Simulation summary

r²SCAN+rVV10 run on hexagonal NiLi2N (No. 191) (remark: the magnetic order is undecided) finished: highest magnetic moment on any atom = 0.07 Bohr magnetons, saturation magnetization = 0.02 T, absolute spin polarisation at the Fermi level = 4 %, energy of the lowest non-ferromagnetic order relative to the ferromagnetic state = 0.2 meV per magnetic atom
HSE run on Cs2SnF6 (P-3m1) finished: calculated E_gap = 8.05 eV
r²SCAN run on orthorhombic HfNaRbF6 (No. 33) finished: crystallographic density Dx = 4.34 g/cc, energy relative to competing phases = 7 meV/atom, cohesive energy = 5.17 eV per atom
phonons alone in r²SCAN, at 300 K run on hexagonal RuScSi (No. 189) finished: electronic mean free path ℓ at T = 300 K calculated with r²SCAN = 4.1 nm
r²SCAN run on LaMgAg (P-62m) finished: net magnetic moment μ = 0.00 μB per atom
HSE06, on the structure from r²SCAN, of the electrons alone, at long wavelengths run on orthorhombic GaLaCaO4 (No. 62) finished: Δn (HSE06) = 0.015, HSE06 refractive index = 1.816
an optimally tuned hybrid with spin-orbit coupling run on triclinic ZrCaNa2O4 (No. 1) finished: calculated E_gap = 6.12 eV
r²SCAN run on orthorhombic AgAcBaO3 (No. 44) finished: volume per atom = 20.2 Å³ per atom
r²SCAN run on Sc3AsSe2I2 (Immm) finished: electron effective mass = 0.60 mₑ
HSE run on Lu2CBr2 (R-3m) finished: calculated Eg (direct) = 1.82 eV
r²SCAN run on Cs3PdH3 (P4/mmm) finished: volume per atom = 28.9 Å³ per atom
GGA-PBE run on tetragonal Cd2MgLi (No. 139) finished: crystallographic density Dx = 5.24 g/cc, energy relative to competing phases = -9 meV/atom, cohesive energy = 1.34 eV per atom, total DOS at the Fermi energy = 0.32 per eV per atom
r²SCAN+rVV10 run on elpasolite ScNaK2F6 (No. 225) finished: crystallographic density Dx = 2.93 g/cc, energy relative to competing phases = -31 meV/atom, cohesive energy = 4.86 eV per atom
r²SCAN+rVV10 run on Cs2ZnOs(CN)6 (Fm-3m) finished: crystallographic density Dx = 3.81 g/cc, energy relative to competing phases = -22 meV/atom, cohesive energy = 5.69 eV per atom
r²SCAN run on rhombohedral NaOH (sodium hydroxide) (No. 160) finished: volume per atom = 9.9 Å³ per atom; vs expt.: NaOH (P21/m): volume = 10.98 Å³/atom (diffraction)
HSE run on trigonal ZnMg2As2 (No. 156) finished: calculated E_gap = 1.09 eV
HSE run on hexagonal AcRbO2 (No. 194) finished: calculated Eg (direct) = 4.72 eV, crystallographic density Dx = 6.69 g/cc, energy relative to competing phases = 5 meV/atom
r²SCAN run on monoclinic Au2P3 (No. 12) finished: volume per atom = 19.2 Å³ per atom; vs expt.: volume = 18.77 Å³/atom (diffraction)
GGA-PBEsol run on ScRh2Al (Fm-3m) finished: crystallographic density Dx = 7.92 g/cc, total DOS at the Fermi energy = 0.12 per eV per atom
r²SCAN run on orthorhombic PtPdLi2H2 (No. 65) finished: crystallographic density Dx = 8.92 g/cc, energy relative to competing phases = 14 meV/atom, cohesive energy = 3.40 eV per atom, total DOS at the Fermi energy = 0.21 per eV per atom
r²SCAN+rVV10 run on monoclinic NbO4Cl (No. 7) finished: crystallographic density Dx = 3.68 g/cc, energy relative to competing phases = 229 meV/atom, cohesive energy = 4.78 eV per atom
r²SCAN run on tetragonal Li7Na13As (No. 123) finished: net magnetic moment μ = 0.00 μB per atom
r²SCAN run on rhombohedral WTaLiO6 (No. 146) finished: calculated E_gap = 3.45 eV
HSE run on triclinic NO2AgF4 (No. 2) finished: calculated Eg (direct) = 3.72 eV